First-principles data

CuPt-ordered In2PAs (space group R3m), (11-20) surface, 4.2 Å film; DFT (PBEsol); ionization energy 5.25 eV
Ti3InN4 (space group Pm-3m), S substituting for N (next to 6 Ti), 1 in 16; DFT-LDA; density of states within about 0.4 eV of the Fermi level 0.375 states/eV per atom
ScIn2Cu3O6 (space group C2/m, monoclinic), (010) surface, 9.8 Å thick film; DFT (PBEsol); surface energy 0.95 J/m2
SnGeSb2Te5 (space group Cm), (010) surface, 6.1 Å film; DFT (PBE); electron affinity 3.79 eV
PbSnI6 (space group R3), sheet, 1 layer; DFT (r2SCAN); electron affinity 5.33 eV
In3Sr (space group P63/mmc), (0001) surface, 5.0 Å film; DFT (PBE) (remark: doubtful); density of states within about 0.2 eV of the Fermi level 0.652 states/eV per atom
MgTe (space group P63mc, hexagonal), (10-10) surface, 12.0 Å thick film; DFT (PBE); electron affinity 3.68 eV
CsRbKCrF6 (space group F-43m, cubic); DFT (PBEsol); density 4.032 g/cm³; mean distance to the nearest neighbour 2.222 Å; lattice constant a 8.869 Å; mean distance from Cs to its 12 nearest neighbours 3.150 Å; mean distance from Rb to its 12 nearest neighbours 3.150 Å
orthorhombic tridymite (SiO2) (space group C2221, orthorhombic); Vashishta (force field); volume 14.4 Å³/atom; vs experimental value: volume = 15.08 Å³/atom (diffraction)
GeSi9C4 (space group Cm, monoclinic), Ga-for-Si substitution (GaSi) (site 4 of 9), on 1 of 18 sublattice sites; DFT (PBEsol) (remark: doubtful: it relaxed to a cell whose proportions differ from the given one's by over 8%); density of states within about 0.4 eV of the Fermi level 0.129 states/eV per atom
VSSe (space group P63mc), sheet, 1 layer; PBE+D3(BJ) (remark: doubtful); work function 5.76 eV
CoPtAl2 (space group P4/mmm, tetragonal), (110) surface, 4.2 Å thick film; PET-OMat-S (machine-learned potential); surface energy 1.48 J/m2
FePTe3, 2D sheet; DFT-LDA (remark: doubtful); work function 4.90 eV
Ti2RuCu (space group P4/mmm, tetragonal), (110) surface, 6.5 Å thick film; DFT (r2SCAN); work function 4.38 eV
NbWCN (space group Pmm2, orthorhombic), Hf-for-W substitution (HfW), -4.5% biaxial strain in the (010) plane (indexed on the ordered cell), 1 in 8; DFT (PBE) (remark: doubtful: it includes the strain energy of another functional's geometry); substitution energy -0.85 eV
In4Sb3As (space group P-43m, cubic); WC; energy of mixing from InSb and InAs in the F-43m structure 14.87 meV/atom